(11-23) HfCo3 surface (R-3m, no. 166); r2SCAN meta-GGA; specific surface energy 2.49 J/m²
CuGaGeP3 (P2221); r2SCAN+rVV10; magnetic moment 0.00 μ_B/atom
Mn4PbAs2 (P6_3/mmc, no. 194); SCAN; ρ 7.27 g/cm^3; N(E_F) 0.55 per eV per atom
Mg3VO4 (P4/mmm, no. 123); r2SCAN+U; K_0 172 GPa
Rb7Cu6O13 (Cmcm, no. 63); r2SCAN+U (remark: the magnetic order is undecided); maximum local magnetic moment 0.94 μB; magnetisation μ_0M 0.02 T; min(E_non-FM) − E_FM 0.0 meV per magnetic atom
YGa4 (Pnma, no. 62), spin polarization neglected; r2SCAN meta-GGA; ρ 5.83 g/cm^3; cohesion energy 3.53 eV/atom; N(E_F) 0.282 per eV per atom
Cr5B2As (I4/mcm, no. 140), double counting: fixed, bands: r2scan, kelvin: 600; r2SCAN+DMFT at 600 K with a fixed double counting; magnetic-ion share of the DMFT DOS at the gap edge where that share is smaller (0 if gapless or if a wide band sets the gap) 0.00 %
MoCrRh5Pt (Amm2); r2SCAN meta-GGA; shear elastic modulus 113 GPa; Young's modulus 297 GPa
Pb2ScOsO6 (R3, no. 146); r2SCAN meta-GGA; maximum local magnetic moment 1.35 μB; magnetisation μ_0M 0.00 T; min(E_non-FM) − E_FM -31 meV per magnetic atom
CaCu2O3 (C2/c, no. 15); r2SCAN+U; maximum local magnetic moment 0.62 μB; magnetisation μ_0M 0.00 T; min(E_non-FM) − E_FM -45.4 meV per magnetic atom [measured: CaCu2O3 (orthorhombic pseudo-ladder, Pmmn): ordered moment = 0.2 μB (single crystal, for Cu, neutron diffraction)]
AgSbTeSe (P3m1, no. 156); HSE06 hybrid DFT; calculated band-gap energy 0.99 eV
NiFeHTeO6 (P2_1, no. 4); r2SCAN+U; E_form -1.33 eV/atom